Calculated properties

Hf2Se3S, sheet / vdW-DF-cx (remark: doubtful: it includes the strain energy of another functional's geometry) / ΔE_mix vs. isostructural 2D HfS2 and 2D HfSe2: 1.357 meV/atom
PtPd5Si3(010) slab (Amm2), 11.2 Å film / PET-OMat-S (machine-learned potential) / surface energy per unit area: 1.36 J/m^2
NiPb3P4(100) slab (I-42m), 11.9 Å film / PBE / density of states N(E) averaged over approximately E_F ± 0.2 eV: 0.393 states/eV per atom
Mo3ReS5Te2Se (Pm) / rev-vdW-DF2 / Se–neighbour distance averaged over the 3 closest atoms: 2.531 Å / Te–neighbour distance averaged over the 3 closest atoms: 2.740 Å
rock-salt barium oxide(110) slab (Fm-3m), 11.9 Å film / PBEsol / theoretical direct gap E_g,dir: 1.875 eV [measured: bulk BaO (NaCl type, Fm-3m): smallest direct gap = 3.98 eV (single crystal, 2 K, direct gap at X point)]
GeCrTe3, sheet / HSE06 / ionisation energy: 5.19 eV
ordered GaTe0.5Se0.5 (P-3m1), sheet, 1 layer / PBE+D3(BJ) (remark: doubtful) / conduction band minimum below the vacuum level: 3.82 eV
MgNiO2 (R-3m), (11-20) surface, 4.5 Å film / LDA / maximum atom-resolved spin moment: 1.188 Bohr magnetons
ordered In0.5Ga0.5P (R-3m) / PBE / cell parameter a: 3.785 Å / lattice parameter c: 18.57 Å / volumetric mass density: 5.329 g/cm³ / average distance from each atom to its closest neighbor: 2.638 Å / separation of the closest pair of atoms: 2.596 Å
Hf3ZrS4Se4 (P3m1) / PBE+D3(BJ) / cell volume per atom: 22.9 A^3/atom
KHg2(110) slab (Imma), 8.6 Å film / LDA (remark: doubtful: it includes the strain energy of another functional's geometry) / surface energy per unit area: 0.41 J/m^2
ordered ZnS0.6Se0.4(11-20) slab (R3m), 5.8 Å film / LDA / conduction band minimum below the vacuum level: 3.36 eV
zinc sulfide (ZnS) (Cm), neutral missing S atom (site 5 of 5), 30-atom cell / LDA / theoretical largest eigenvalue gap in the neighborhood of the Fermi level: 1.967 eV / theoretical E_gap (HOMO-LUMO): 1.967 eV [measured: undoped ZnS (phase not stated): band gap = 3.6 eV (bulk)]
CdZn3S3Se (R3m) / PBEsol / bulk modulus B: 70 GPa
GeSi2N4 (P21/m), (010) surface, 6.0 Å film / PBEsol / ionisation energy: 6.23 eV
PaN (Fm-3m) / r2SCAN / density of states N(E) averaged over approximately E_F ± 0.4 eV: 0.625 states/eV per atom
Cd2TeSe (C222), neutral Cd-on-Te antisite, under -3.6% of biaxial strain in the (110) plane ({100} on the underlying cubic axes), 32-atom cell / PBEsol / mean outward NN displacement Δr around the defect: -0.153 Å / maximum atomic displacement in the host lattice: 0.839 Å
Sn3GeSSe7 (Pm), sheet, 1 layer / LDA (remark: doubtful: it includes the strain energy of another functional's geometry) / formation energy from the elements: -0.25 eV atom⁻¹
ordered PbSe0.75Te0.25 (R-3m) / PBEsol / cell parameter a: 4.375 Å / lattice parameter c: 42.85 Å
calcium carbide (CaC2) (Cmcm), (001) surface, 4.8 Å film / PBE / average distance from each atom to its closest neighbor: 1.744 Å / film thickness (nucleus to nucleus): 3.529 Å / separation of the closest pair of atoms: 1.336 Å
6R-tantalum disulfide, sheet, 3 layers / rev-vdW-DF2 / workfunction: 6.12 eV [measured: TaS2 (P63/mmc): work function = 5.6 eV]
Be2Si2As3P (Pm), Ga substituting for Si (next to 2 As and 2 P), 1 in 8 / PBEsol / energy of substitution: -0.37 eV
ordered Sn0.25Si0.75 (R3m) / r2SCAN / cell volume per atom: 23.5 A^3/atom
ZrSnO4(001) slab (I41/amd), 3.4 Å film / PBE / surface energy per unit area: 1.23 J/m^2